DFT results

| Compound | Space group | System | Method | Remark | Result | observed |
|---|---|---|---|---|---|---|
| alpha-CTa2 | #164 | (0001) plane strained biaxially by +2%, remaining dimensions unchanged | WC | - | near-Fermi-level density of states (DOS, window half-width ≈ 0.2 eV) 0.250 states/eV per atom; average v_F 3.967 10⁵ m/s | - |
| orthorhombic ordered Sc0.8Al0.2N | #71 | - | HSE03 | - | computed E_g^dir 1.643 eV | - |
| γ-CMo | - | - | LDA | - | near-Fermi-level density of states (DOS, window half-width ≈ 0.2 eV) 0.208 states/eV per atom; average v_F 5.762 10⁵ m/s | - |
| cubic CaCu3O12Sn4 | #204 | keeping the CaCu3Ru4O12 lattice | PBE | - | mean nearest-neighbor separation 1.969 Å; mean bond length between the Sn site and its 6 nearest neighbours 2.009 Å | - |
| L12 Al3Y | - | - | optB88-vdW | - | near-Fermi-level density of states (DOS, window half-width ≈ 0.2 eV) 0.332 states/eV per atom; average v_F 7.465 10⁵ m/s; VRH shear modulus G 55.35 GPa; E_Hill 132.0 GPa; c11 146.3 GPa; c12 34.15 GPa | - |
| CuAu-ordered GaAlN2 | P-4m2 | +1.5% biaxial strain in the (110) plane | PBEsol | - | lattice parameter along the a axis 3.140 Å; lattice parameter c 4.489 Å; theoretical density 4.683 g/cc; mean nearest-neighbor separation 1.917 Å; minimum first-shell coordination distance d_min of N 1.904 Å; distance from nitrogen to the furthest atom in its first coordination sphere 1.956 Å | - |
| Au2CuGe3 | P-3m1 | +1.5% biaxial strain in the (0001) plane | PBE | - | lattice parameter along the a axis 4.063 Å; lattice parameter c 16.02 Å; theoretical density 9.793 g/cc; mean nearest-neighbor separation 2.630 Å; minimum first-shell coordination distance d_min of Ge 2.605 Å; distance from germanium to the furthest atom in its first coordination sphere 2.758 Å | - |
| orthorhombic O4RuTi | #65 | under biaxial strain of -3% in the (100) plane | PBE | - | computed bandgap energy 0.00 eV | - |
| AlBrCuP | - | 2D sheet, under an in-plane biaxial strain of -1% | LDA | doubtful | near-Fermi-level density of states (DOS, window half-width ≈ 0.2 eV) 0.575 states/eV per atom | - |
| WReSSe3 | P3m1 | at 2 GPa | r2SCAN+rVV10 | - | near-Fermi-level density of states (DOS, window half-width ≈ 0.2 eV) 0.426 states/eV per atom; degree of spin polarisation around E_F 40.64 %; highest spin magnetic moment among all atomic sites 0.679 μ_B | - |
| monoclinic S2Si | #14 | - | PBE+D3(BJ) | - | formation energy -0.75 eV per atom | S2Si (Ibam): formation enthalpy -250.6 kJ/mol, or -0.8658 eV/atom (298 K) |
| trigonal C2SiTaTi2 | #156 | - | r2SCAN | - | formation energy -0.88 eV per atom | - |
| monoclinic ordered Si0.5Sn0.5 | #8 | +1.5% axial strain in the [010] direction | SevenNet-0 (machine-learned potential) | - | mean atomic volume 27.4 Å^3/atom | - |
| trigonal MoN2Nb | #164 | -3% axial strain in the [0001] direction | PET-OMAD-S (machine-learned potential) | - | ΔE vs. the undeformed cell 17.93 meV per atom; applied uniaxial stress (σ > 0 for tension) -18.52 GPa | - |
| monoclinic TiW | #11 | - | PBE | - | near-Fermi-level density of states (DOS, window half-width ≈ 0.2 eV) 1.184 states/eV per atom; average v_F 3.358 10⁵ m/s | - |
| trigonal Al3Pt2 | #164 | - | r2SCAN | - | formation energy -1.09 eV per atom | formation enthalpy -475 kJ/mol (quoted from the de Boer and Pretorius compilations) |